First-principles data

[HSE] Ag2Cl8OsPb (P2/m, monoclinic): calculated E_gap = 0.84 eV
[HSE] GePtSr2 (P2_1/m, monoclinic): calculated E_gap = 0.00 eV
[HSE] RhI3 (R-3): calculated E_gap = 2.01 eV [expt.: RhI3 (C2/m): optical gap 1.2 eV (powder)]
[r2SCAN+U] O6TaTiV (P4_2nm, tetragonal): calculated E_gap = 1.34 eV
[HSE] Cl6HgTl2U (P1, triclinic): calculated E_gap = 2.95 eV
[r2SCAN+rVV10] C9H10BrNO4S (P-1, triclinic): calculated E_gap = 3.89 eV
[HSE] KTbO2 (R-3m) (remark: 4f levels left out): calculated E_gap = 5.47 eV
[r²SCAN] Sr2Rh7P6 (P-421m): calculated E_gap = 0.00 eV
[r²SCAN] AlC2PTa4 (P-6m2, hexagonal): calculated E_gap = 0.00 eV
[HSE] FeO24P6V5 (P1, triclinic): calculated E_gap = 1.97 eV
[HSE] Al4Cr2Mn3O12 (C2/m, monoclinic): calculated E_gap = 4.45 eV
[HSE] MoNb3Se8 (Pm, monoclinic): calculated E_gap = 0.38 eV
[r2SCAN+rVV10] C5H13N3O3 (P-1, triclinic): calculated E_gap = 4.19 eV
[HSE] Ag2KNaSe2 (P-3m1, trigonal): calculated E_gap = 0.99 eV
[r²SCAN] CGaNZr3 (P-3m1, trigonal): calculated E_gap = 0.00 eV
[GW (G0W0@r2SCAN)] As2Se2Te (C2/m, monoclinic): calculated E_gap = 1.04 eV [expt.: As2Se2Te (amorphous): optical gap 1.01 eV (optical absorption edge)]
[HSE] MoFe11C4 (P1): calculated E_gap = 0.00 eV
[HSE] Cu2K2PuSe4 (C2/m, monoclinic): calculated E_gap = 0.58 eV
[HSE] Cu(NH3)2CO3 (P2_1/c, monoclinic): calculated E_gap = 3.89 eV
[HSE] B2EuO6Zr (R-3, rhombohedral): calculated E_gap = 2.66 eV
[HSE] Ba3Li2Si2 (Pbcm, orthorhombic): calculated E_gap = 0.55 eV
[HSE] CaCuRhO4 (Imma): calculated E_gap = 0.59 eV
[HSE] C18H14N4S3 (C2/c): calculated E_gap = 2.38 eV
[HSE] orthorhombic EuF3: calculated E_gap = 4.98 eV
[r²SCAN] At2Ba7H12 (P-6, hexagonal): calculated E_gap = 3.42 eV
[r²SCAN] NiPt2Sc2 (Immm, orthorhombic): calculated E_gap = 0.00 eV
[r²SCAN] AgPt2Zn2 (P4/mbm, tetragonal): calculated E_gap = 0.00 eV
[HSE] KZnP3O9 (R3): calculated E_gap = 7.10 eV
[HSE] BaP (Pbca, orthorhombic): calculated E_gap = 1.20 eV
[r2SCAN+rVV10] Hg3S2Tl2 (Cmmm, orthorhombic): calculated E_gap = 0.45 eV
[r2SCAN+rVV10] C8H14O5 (P2_1, monoclinic): calculated E_gap = 5.68 eV
[HSE] Co2HAsO6 (P1): calculated E_gap = 2.56 eV